Calculated properties

[HSEsol+SOC] Mg2In3GaO8 in #166, -2.4% biaxial strain in the (11-20) plane: calculated direct band gap = 3.651 eV
[PBEsol] Nb4VN5 in #38: DOS within ~0.2 eV of EF = 0.147 states/eV per atom, G_VRH = 228.5 GPa, isotropic Young's modulus in the Voigt–Reuss–Hill (VRH) scheme = 558.7 GPa, Poisson's ratio (Hill) = 0.223, polycrystalline longitudinal sound velocity = 8.944 km s⁻¹, S-wave velocity of the polycrystalline material = 5.343 km s⁻¹
[PBEsol] Nb4Mo3Ru in Pmmm: calculated band gap = 0.0 eV
[r2SCAN+rVV10] HfRhNiCu in #47: atomic volume = 14 Å³ per atom
[r2SCAN] B19 VPt, -0.8% uniaxial strain along [010] (remark: without LO-TO splitting): highest Γ-point phonon frequency = 257 cm-1
[r2SCAN+D3(BJ)] MgAl2O4 spinel in Fd-3m, +2.4% uniaxial strain along [111]: atomic volume = 9 Å³ per atom [experimental value: unstrained MgAl2O4 (Fd-3m): volume 9.42 Å³/atom (diffraction)]
[SevenNet-l3i5 (machine-learned potential)] HfV3N2 in #38, on the lattice of HfZr3N2: lowest optical phonon frequency at Γ (imaginary shown as negative) = -200.3 cm-1
[PET-MAD-S 1.6 (machine-learned potential)] LuInSe2 in #160, +1% biaxial strain in the (0001) plane: atomic volume = 28 Å³ per atom
[PBEsol+D3(BJ)-ATM] In3B2As4Sb in R3m: atomic volume = 22 Å³ per atom
[PBEsol] MgCd2Bi2 in #164: bulk modulus B = 43 GPa
[PBEsol] RbAgZnS2 in #15, on the lattice of RbNaZnS2: lowest optical phonon frequency at Γ (imaginary shown as negative) = 24.47 cm-1
[WC] RhPt in #166: DOS within ~0.2 eV of EF = 1.705 states/eV per atom, ⟨vF⟩ = 4.228 10⁵ m/s
[PBEsol] SrBi2Sc2O7 in #155: atomic volume = 18 Å³ per atom
[PBEsol] InAl3Sb2As2 in Amm2: bulk modulus B = 58 GPa
[HSE06] Na2CuBi in Cmcm: atomic volume = 26 Å³ per atom
[PET-MAD-S 1.6+D3(BJ) (machine-learned potential)] NaIBr6 in #148: atomic volume = 32 Å³ per atom